Computed values

With DFT (PBEsol), we obtain for PdGeTe in #216 (remark: without LO-TO splitting) a highest zone-center phonon of 137 cm⁻¹.
Calculations on Cu2ZnSiSe2Te2 in Fmm2 (-1% uniaxial strain along [001]) with HSE06 hybrid DFT yield a theoretical smallest direct gap of 1.099 eV, an energy relative to the unstrained cell of 0.357 meV/atom and a uniaxial stress, positive in tension of -0.472 GPa.
Calculations on GaAl$_2$BP$_4$ in #38 with DFT (PBEsol) yield a volume of 18.0 Å³ per atom.
With DD-RSH-CAM, we obtain for tetragonal CHN in #107 (at a pressure of 6 GPa) a theoretical smallest direct gap of 9.491 eV.
Calculations on Au$_2$In$_2$BiSb in #115 (+3% biaxial (001) strain at constant perpendicular cell length) with HSE06 hybrid DFT yield a lowest optical phonon at the zone centre (negative if imaginary) of 37.14 cm⁻¹.
With rMS-RPBEl, we obtain for Rb$_2$Li$_2$ThO$_4$ in #12 an electron effective mass of 0.49 electron masses.
With PBEsol+DMFT, we obtain for Mo2AuC in P63/mmc (on the lattice of Nb2AuC) a largest lasting moment of a d shell in the paramagnet of 0.119 μB, a largest instantaneous moment of a d shell of 1.772 μB and a mass enhancement of the quasiparticles of 1.111.
Calculations on Sr2MgSbAs in Cmc21 with WC yield a theoretical band gap of 0.95 eV.
With r2SCAN+D3(BJ), we obtain for orthorhombic antimony triselenide in #62 a formation energy of -0.29 eV per atom. In the lab, it shows a formation enthalpy of -128.7 kJ/mol (298.15 K, weighted average of two determinations, calorimetry).
Calculations on Sr$_4$Rh$_4$PbSi$_3$ in #107 with r2SCAN meta-GGA (remark: without LO-TO splitting) yield a highest zone-center phonon of 366 cm⁻¹.
Calculations on VRuNi in #187 with DFT (PBEsol) (remark: without LO-TO splitting) yield a highest zone-center phonon of 293 cm⁻¹.
With rVV10, we obtain for TiSnS4 in P3m1 (-3% biaxial strain in the (0001) plane) a volume of 21.0 Å³ per atom.
Calculations on NiSi2 in Fm-3m (+3.6% biaxial strain in the (111) plane, other dimensions held) with r2SCAN meta-GGA yield a density of states within about 0.2 eV of the Fermi level of 0.294 states/eV per atom, a mean Fermi velocity of 6.812 10⁵ m/s, a Drude plasma energy (mean over directions) of 5.594 eV, a Drude plasma energy (in the basal plane) of 5.710 eV, a Drude plasma energy (along c) of 5.354 eV and a resistivity times mean free path, ρλ (mean over directions) of 13.03 10⁻¹⁶ Ω m². Experiment gives unstrained NiSi2 (Fm-3m) a plasma energy of 4.6 eV (Drude fit to optical constants). Experiment gives unstrained NiSi2 (Fm-3m) a plasma energy of 4.6 eV.
With r2SCAN meta-GGA, we obtain for Bi$_2$Te$_2$Se in #71 a volume of 34.7 Å³ per atom.
Calculations on MgZrIrIn in F-43m with HSE06 hybrid DFT yield an elastic constant C44 of 102.1 GPa and a Poisson's ratio (Hill average) of 0.321.
Calculations on Hf$_2$CrAuC in #123 (at a pressure of 4 GPa) with HSE06 hybrid DFT yield a lowest optical phonon at the zone centre (negative if imaginary) of 91.55 cm⁻¹.
Calculations on Ag$_2$AuTeSe$_3$Br in #8 with SCAN (remark: doubtful: it includes the strain energy of another functional's geometry) yield a formation energy of -0.12 eV per atom.
With r2SCAN meta-GGA, we obtain for In2Te5 in I4/m (-1.5% biaxial strain in the (001) plane) (remark: without LO-TO splitting) a highest zone-center phonon of 192 cm⁻¹.
Calculations on V$_2$Se$_3$ in #167 with DFT (PBEsol) (remark: not the ground state; doubtful) yield a volume of 17.6 Å³ per atom.
Calculations on Sn$_3$S$_5$Se in #157 with HSE06+D3(BJ) yield a volume of 22.3 Å³ per atom.
With PET-MAD-S 1.6 (machine-learned potential), we obtain for HfZr$_2$Al in #139 a volume of 21.0 Å³ per atom.
With r2SCAN+D3(BJ)-ATM, we obtain for InGaAlSb2As in Cc a hole mass (harmonic mean over directions) of 0.124 m_e.
Calculations on Y2TaNbSe8 in C2 with PET-OMAD-S (machine-learned potential) yield a volume of 23.8 Å³ per atom.
Calculations on NaIF$_2$ in #194 with vdW-DF3-opt1 yield a theoretical smallest direct gap of 0.216 eV.
With HSE06 hybrid DFT, we obtain for Ca$_2$Pt$_3$Zn in #166 a lowest optical phonon at the zone centre (negative if imaginary) of 74.69 cm⁻¹.
Calculations on Y$_2$LaSi$_6$ in #191 with DFT (PBEsol) yield a formation energy of -0.64 eV per atom.
Calculations on Cd$_4$SSe$_2$Te in #82 with PET-OMat-S (machine-learned potential) yield a volume of 30.4 Å³ per atom.
With optB86b-vdW, we obtain for ScTiO in #129 a volume of 13.2 Å³ per atom.
Calculations on α-bismuth(III) oxide in #14 (biaxial ε$_∥$ = +0.8%, (001) plane) with evGW0@PBEsol yield a theoretical smallest direct gap of 3.558 eV. As measured, unstrained Bi2O3 (β, tetragonal, P-421c) has a band gap of 2.58 eV.
With DFT (PBEsol), we obtain for KClF in #139 a volume of 21.4 Å³ per atom.
Calculations on LaInO$_3$ (lanthanum indate) in #194 (biaxial ε$_∥$ = -2.4%, (0001) plane) with M06 yield a theoretical smallest direct gap of 4.319 eV.
With DFT (PBEsol), we obtain for TiTa$_2$Nb$_3$ in #123 a lowest optical phonon at the zone centre (negative if imaginary) of 52.53 cm⁻¹.